Computed values

r2SCAN+SOC predicts that Ba₂SrCu₃O₆ (No. 12) (+1.6% isotropic strain within the (100) plane) (remark: doubtful: the average over energy may be far from the value at the Fermi level itself, and can even change the other way) has an electronic density of states near the Fermi level (within about 0.4 eV) of 0.212 states/eV per atom.

r2SCAN gives La₂AlSi₂ (No. 71) a ρ_calc of 5.082 g/cm³, an average nearest-neighbor distance of 2.781 Å, an a-axis lattice constant of 4.258 Å, a b-axis lattice constant of 5.810 Å, a length of lattice vector c of 9.536 Å and an average Al-site bond length (4 nearest neighbors) of 2.718 Å.

GFN1-xTB (tight binding) predicts that AlAs (P42/mnm) (-3.6% uniaxial strain along [110], other dimensions held) has a total energy per atom referenced to zero strain of 7.715 meV atom⁻¹ and a uniaxial stress (+ tensile, − compressive) of -2.981 GPa.

PBEsol predicts that In₃AlO₆ (No. 148) has an elastic stiffness constant C44 of 70.41 GPa, a Poisson's ratio (Voigt–Reuss–Hill average) of 0.314, a longitudinal wave speed cL in a polycrystal of 6.396 km/s, a transverse elastic wave velocity in the polycrystal of 3.334 km/s and a ΘD (elastic) of 486.9 K.

r2SCAN+D3(BJ)-ATM gives LiIrSe₂ (No. 164) a reciprocal of the direction-averaged inverse hole effective mass of 0.654 m₀.

HSE06 predicts that ThSi2-type yttrium disilicide ([100] axis strained uniaxially by -3%) (remark: without LO-TO splitting) has a maximum zone-center phonon frequency (no LO-TO splitting) of 456 cm⁻¹.

DD-r2SCANH predicts that H₂GaCl₅ (No. 1) has a calculated VBM–CBM gap of 8.11 eV.

LAK gives NbB₂ (niobium diboride) (No. 141) a formation energy of -0.72 eV atom⁻¹. When NbB2 (P6/mmm) is measured, the formation enthalpy is -198 kJ/mol (298 K, calorimetry).

r2SCAN+SOC gives cotunnite hafnium oxide (No. 62) (+2.4% isotropic strain within the (001) plane) a volume of 10.2 Å3/atom. In experiments on unstrained HfO2 (P21/c), the volume is 11.53 Å³/atom (diffraction).

PBEsol gives LiLu₂NbO₆ (No. 146) a volume of 12.4 Å3/atom.

PBEsol predicts that SiGe3O8 (P2/m) has a calculated smallest valence-to-conduction band gap at the same k-point of 2.209 eV.

PET-OMAD-S (machine-learned potential) predicts that tetragonal zircon BiVO4 (I41/amd) (+1.5% uniaxial strain along [001]) has a volume of 14.3 Å3/atom. In the lab, unstrained BiVO4 (I41/amd) shows a volume of 14.63 Å³/atom (diffraction).